Calculated properties

When AgAu5Sn2 (Pm) is calculated with LDA, the volume per atom is 18.1 Å^3/atom.
When TaW6 (I4/mmm) (+1.5% biaxial strain in the (001) plane, other dimensions held) is calculated with PBE, the energy relative to the unstrained structure is 14.97 meV per atom and the mean in-plane normal stress in the tension-positive convention is 9.522 GPa.
When ordered Ge0.125Si0.875 (P-43m) (-2.25% biaxial strain in the (001) plane) is calculated with HSE06@PBE, the calculated lowest direct band-gap energy E_dir is 0.744 eV.
We ran LDA on Al4C2Ge (R3m) and found that its D(E) averaged from about 0.2 eV below to about 0.2 eV above EF is 0.250 states/eV per atom.
When Mo6PtAl (Pm-3) (+2% uniaxial strain along [001]) is calculated with PBEsol, the volume per atom is 15.3 Å^3/atom.
We ran PET-MAD-S 1.6 (machine-learned potential) on YScAl4N6 (Cm) (+0.75% biaxial strain in the (001) plane) and found that its energy relative to the unstrained structure is 1.034 meV per atom and its mean in-plane normal stress in the tension-positive convention is 2.121 GPa.
When a sheet of PbCdBr4 (-0.5% biaxial strain in its plane) is calculated with GLLB-SC, the harmonic mean of the directional hole effective masses is 1.193 m₀.
When a sheet of Ga2TeSe (+1.5% uniaxial strain along a shortest lattice vector) is calculated with HSE06, the calculated lowest direct band-gap energy E_dir is 1.903 eV.
We ran LAK on MnFe3Ni4 (P2/m) (+1.5% biaxial strain in the (001) plane) and found that its D(E) averaged from about 0.2 eV below to about 0.2 eV above EF is 0.521 states/eV per atom, its spin polarization near the Fermi level is -51.58 % and its largest atomic spin magnetic moment is 3.532 μB.
When SrScCu10 (P6/mmm) (at 8 GPa) is calculated with PBE+SOC, the D(E) averaged from about 0.4 eV below to about 0.4 eV above EF is 0.482 states/eV per atom.
When CdMg3SSe3 (R3m) is calculated with GLLB-SC, the electron effective mass is 0.23 m₀.
When Ga2AlInSb4 (Pmm2) (+1.5% uniaxial strain along [010]) is calculated with PET-OMat-S (machine-learned potential), the volume per atom is 31.9 Å^3/atom.
We ran PBE on CaMg2Sb2 (P-3m1) (+1.2% uniaxial strain along [1-100]) (remark: doubtful) and found that its direction-averaged optical dielectric constant is 10.71 and its static refractive index n(0) averaged over directions is 3.272.
We ran PW91 on Cs2SnClI5 (I4mm) and found that its volume per atom is 42.8 Å^3/atom.
We ran HSE06@PBE on ordered MoS0.5Se1.5 (P3m1) (-0.75% biaxial strain in the (0001) plane) and found that its calculated lowest direct band-gap energy E_dir is 1.782 eV.
When Ta4WC5 (R-3m) is calculated with PET-MAD-S 1.6 (machine-learned potential), the ΔHf is -0.54 eV atom⁻¹.
When ordered Sn0.125Ge0.875 (P-43m) is calculated with PBEsol, the D(E) averaged from about 0.2 eV below to about 0.2 eV above EF is 0.040 states/eV per atom.
We ran PW91 on Ti3VC2N2 (Cm) (-1.2% biaxial strain in the (001) plane) and found that its volume per atom is 9.5 Å^3/atom.
When ScLuO3 (P3m1) (+2.4% biaxial strain in the (0001) plane, other dimensions held) is calculated with PBEsol, the lowest Γ-point phonon frequency excluding acoustic modes (imaginary reported as negative) is 141.7 cm⁻¹, the direction-averaged optical dielectric constant is 4.772, the static refractive index n(0) averaged over directions is 2.185 and the birefringence (ne − no) is -0.048.
We ran LAK on a sheet of BiSb5Se9 (+1.6% uniaxial strain in its plane, at right angles to a shortest lattice vector) and found that its electron effective mass is 0.15 m₀.
We ran Stillinger-Weber (force field) on HgZnSSe (R3m) (+3% biaxial strain in the (0001) plane, other dimensions held) and found that its lowest Γ-point phonon frequency excluding acoustic modes (imaginary reported as negative) is 74.59 cm⁻¹.
We ran rev-vdW-DF2 on Ge2SbGaTe5 (P3m1) (+0.8% biaxial strain in the (0001) plane) and found that its cell parameter a is 4.228 angstrom, its c-axis length is 16.61 angstrom, its calculated density is 6.293 g/cc, its average nearest-neighbor distance is 2.936 angstrom, its smallest first-neighbour distance of germanium is 2.943 angstrom and its largest Ge–ligand distance in the first coordination shell is 3.008 angstrom.
We ran HSE06@PBE on Na4TeO5 (P-1) (at 4 GPa) and found that its calculated lowest direct band-gap energy E_dir is 3.992 eV.
We ran PBE on InCrO3 (R3c) (+2% biaxial strain in the (11-20) plane, other dimensions held) and found that its average nearest-neighbor distance is 2.045 angstrom, its smallest first-neighbour distance of chromium is 2.010 angstrom and its largest Cr–ligand distance in the first coordination shell is 2.105 angstrom.
When Bi3V3N8 (Pm) is calculated with LAK (remark: doubtful: it includes the strain energy of another functional's geometry), the ΔHf is -0.15 eV atom⁻¹.
When B82 Ni2In (at 10 GPa) is calculated with r2SCAN, the cell parameter a is 4.195 angstrom, the c-axis length is 5.082 angstrom, the calculated density is 9.957 g/cc, the average nearest-neighbor distance is 2.462 angstrom and the average distance from the In site to its 11 nearest neighbors is 2.614 angstrom. Experiment gives Ni2In (β, NiAs type, P63/mmc) at ambient pressure a = 4.17, c = 5.12 Å.
When CrVO4 (chromium vanadate) (I41md) (+2.25% shear strain between [100] and [001]) is calculated with LDA, the largest atomic spin magnetic moment is 2.605 μB. Experiment gives unstrained CrVO4 (Cmcm) an ordered moment of 2.1 μB (for Cr, 4.2 K).
When InAlO3 (R3m) (-3% biaxial strain in the (11-20) plane) is calculated with PBEsol (remark: without LO-TO splitting), the ω_max(Γ) is 693 cm⁻¹.
When CdSn2O3 (C2/m) is calculated with HSEsol, the calculated lowest direct band-gap energy E_dir is 2.426 eV.
We ran LDA on WO3 (Pm-3m) (-0.8% biaxial strain in the (110) plane) and found that its energy relative to the unstrained structure is 2.738 meV per atom and its mean in-plane normal stress in the tension-positive convention is -3.924 GPa.
When Ga2AlN3 (P63mc) (+1.12% shear strain between [0001] and [11-20]) is calculated with PBE0@PBE, the calculated VBM–CBM gap is 4.50 eV. Measurements on Ga2AlN3 (alloy, P63mc) find a band gap of 4.09 eV (film, photoluminescence peak).
When ordered Sn0.5Ge0.5O2 (P321) (at 2 GPa) is calculated with r²SCAN+rVV10, the calculated VBM–CBM gap is 2.77 eV.